Calculated properties

## TaIrPtNi (space group I-4m2)
DFT (PBEsol) results
near-Fermi-level density of states (DOS, window half-width ≈ 0.2 eV): 0.733 states/eV per atom
mean Fermi velocity ⟨vF⟩: 3.384 10⁵ m/s
polycrystalline shear modulus in the Voigt-Reuss-Hill approximation: 132.4 GPa
VRH Young's modulus: 345.5 GPa
elastic tensor component C11: 402.4 GPa
elastic tensor component C12: 242.2 GPa

## Al2Se3 (dialuminum triselenide) (space group Cc, #9), under biaxial strain of +2% in the (001) plane
r2SCAN+rVV10 results
atomic volume: 25.6 Å³ per atom
measured: unstrained Al2Se3 (Cc): volume 24.63 Å³/atom (diffraction)

## BaSrAg2Zn2 (space group P-3m1, #164)
r2SCAN+SOC results
atomic volume: 27.4 Å³ per atom

## CaClBr (space group P21/m, #11)
DFT (PBEsol) results
ε(0): 7.1